DFT results

Formula & Symmetry & System & Method & Cell volume per atom [A^3/atom] & observed \\
\hline
CsI$_6$PtRb & F$\bar{4}$3m, No. 216 & - & r2SCAN & 41.9 & - \\
ordered Sn$_{0.5}$Ge$_{0.5}$ & P3m1, No. 156 & -3.6% axial strain in the [0001] direction & GFN1-xTB (tight binding) & 28.2 & - \\
Al$_3$Ga$_3$N$_5$P & P3m1, No. 156 & -0.5% axial strain in the [1$\bar{1}$00] direction & PBE & 12.4 & - \\
novgorodovaite (CaCH$_2$O$_3$Cl) & - & +1% (001) biaxial strain & PBEsol & 11.7 & unstrained CaCH2O3Cl (C2/m): volume = 11.88 Å³/atom (diffraction) \\
Co$_3$NiSi$_4$ & R3, No. 146 & - & GFN1-xTB (tight binding) & 11.7 & - \\
C$_2$NbPb$_2$Sn & Imm2, No. 44 & at 3 gigapascals & PET-OMat-S (machine-learned potential) & 20.2 & - \\
sodium metaphosphate & R3m, No. 160 & - & optB88-vdW & 13.8 & NaPO3 (P21/c): volume = 13.12 Å³/atom (diffraction) \\
ordered InAl$_{0.5}$Ga$_{0.5}$O$_3$ & R3, No. 146 & - & PBEsol & 10.6 & - \\
AlFe$_2$Mo & Fm$\bar{3}$m, No. 225 & - & PBEsol & 12.2 & - \\
Ni2HgSn & P-6m2 & - & PET-OMat-S (machine-learned potential) & 17.6 & - \\
D022 tantalum trialuminide & I4/mmm, No. 139 & - & r2SCAN & 15.6 & volume = 15.75 Å³/atom (293 K, diffraction) \\
2H-CuInO2 & P63/mmc & -3.6% biaxial strain in the (0001) plane & PBEsol & 13.0 & unstrained CuInO2 (R-3m): volume = 13.60 Å³/atom (diffraction) \\
CNa$_6$Te & P$\bar{6}$m2, No. 187 & - & PBE & 25.9 & - \\
Cd2PI & R3m & - & PBEsol & 30.7 & - \\
barium carbonate & C2/m, No. 12 & - & MACE-MPA-0 (machine-learned potential) & 16.5 & BaCO3 (Pnma): volume = 15.19 Å³/atom (diffraction) \\
Se$_6$SnWZr & P3m1, No. 156 & - & rev-vdW-DF2 & 23.8 & - \\
GeSi4C4Sn & Imm2 & +1% biaxial strain in the (001) plane & LDA & 12.9 & - \\
CsScCl4 & R-3m & - & PBEsol & 28.4 & - \\
ordered Hg$_{0.5}$Zn$_{0.5}$ & P4/mmm, No. 123 & - & PET-MAD-S 1.6 (machine-learned potential) & 19.2 & - \\
Ag$_2$Cu$_4$NiPt & P4/mmm, No. 123 & +1.2% (001) biaxial strain & PBEsol & 13.1 & - \\
ordered Sn$_{0.3}$Ge$_{0.4}$Si$_{0.3}$ & Cm, No. 8 & +1% (11$\bar{2}$0) biaxial strain & PBEsol & 25.6 & - \\
La4O4SSe & P2/m & +1.2% biaxial strain in the (001) plane & PBE & 20.9 & - \\
ordered Si$_{0.5}$Ge$_{0.5}$ & C2/c, No. 15 & - & GFN1-xTB (tight binding) & 21.3 & - \\
Ge2STe & Pm & +0.8% biaxial strain in the (001) plane & LDA & 23.8 & - \\